Calculated properties

| Crystal | Symmetry | System | Method | Remark | Result | measured |
|---|---|---|---|---|---|---|
| rhombohedral Ca4TiGe3O12 | R-3, #148 | - | r2SCAN | - | shear modulus 69 GPa; Young's modulus 179 GPa | - |
| tetragonal Ni10Zn8PbBi2 | I4/mmm, #139 | - | r2SCAN | - | bulk modulus 86 GPa | - |
| monoclinic Na3BiO4 | P2/c, #13 | - | r2SCAN+rVV10 | - | calculated least direct gap 1.70 eV | band gap 2.61 eV (monoclinic, powder) |
| orthorhombic titania (TiO2) | Pbcn, #60 | - | r2SCAN, averaged at 300 K, over all directions | - | mean hole mass 4.07 mₑ | TiO2 (anatase, I41/amd): hole mass 0.8 m_e (298 K) |
| tetragonal Ta2AlSi2 | P4/mbm, #127 | - | r2SCAN | - | magnetic moment 0.00 μB/atom | - |
| cubic Sc6Al2O | Fm-3m, #225 | - | r2SCAN | the magnetic order is undecided | largest atomic moment 0.14 μB; magnetisation 0.00 T; size of the spin polarisation at Fermi level 0.00 %; lead of parallel spins over the best other order -1 meV per magnetic atom | - |
| BaIrGa3 | Imma | - | r2SCAN | - | formation energy -0.59 eV/atom | - |
| monoclinic IrSiSe | P2_1/c, #14 | - | HSE06 | - | calculated band gap 1.62 eV | - |
| Fe2CoRu | F-43m | - | r2SCAN | - | density 9.10 g/cm³; cohesive energy 5.07 eV/atom; states at Fermi level 0.50 per eV per atom | - |
| RbY2InSe4 | P2/m | - | r2SCAN+rVV10 | - | formation energy -1.77 eV/atom | - |
| tetragonal Nb5In | P4/mmm, #123 | O interstitial | r2SCAN | - | change of the cell's net moment with one O atom added 0.00 μB | - |
| Hf3Pt3GaSn2 | Imm2 | - | r2SCAN | - | magnetic moment 0.00 μB/atom | - |
| monoclinic Mn10Zn2C5 | C2/m, #12 | (0 0 1) slab | r2SCAN | - | surface energy 1.64 J/m2 | - |
| monoclinic RbBaBiF6 | Cm, #8 | - | r2SCAN+U | - | shear modulus 19 GPa; Young's modulus 50 GPa | - |
| hexagonal Ge2As2Te5 | P6_3mc, #186 | - | rev-vdW-DF2 | - | volume 28.2 Å³/atom | - |
| cubic indium(III) arsenide | F-43m, #216 | (1 1 0) slab | HSE06, as a correction to r2SCAN+rVV10 | - | ionisation energy by HSE06 at the most stable face 5.17 eV; electron affinity by HSE06 4.57 eV | ionisation energy 5.42 eV ((110) face), electron affinity 4.9 eV (single crystal, (110) face, photoelectric threshold minus gap) |
| rhombohedral TaWTe2S2 | R-3m, #166 | - | optB86b-vdW | - | calculated band gap 0.00 eV | - |
| K8Ag8Mg8HfSn7O32 | P1 | (100) surface | r2SCAN+rVV10 | may be polar | surface energy 0.97 J/m2 | - |
| tetragonal Mn6C3Sb2 | P4_2/m, #84 | - | r2SCAN | - | calculated band gap 0.00 eV | - |
| CaHfZr2C2N2 | R3m | (01-18) surface | r2SCAN | on the first side of (01−18), with the saddle 0.27 eV below the gas | barrier to splitting gaseous NH3 in r2SCAN 0.00 eV | - |
| rhombohedral GaAl6Sb7 | R3, #146 | - | r2SCAN+rVV10 | - | shear modulus 33 GPa; Young's modulus 82 GPa | - |
| Cd2Si3Se8 | P-4 | - | r2SCAN | - | calculated band gap 2.27 eV | - |
| tetragonal BaPd2Cd2 | I4/mmm, #139 | - | PBEsol | - | formation energy -0.44 eV/atom | - |
| triclinic Zn3Si5N8 | P1, #1 | - | r2SCAN | - | formation energy -0.76 eV/atom | - |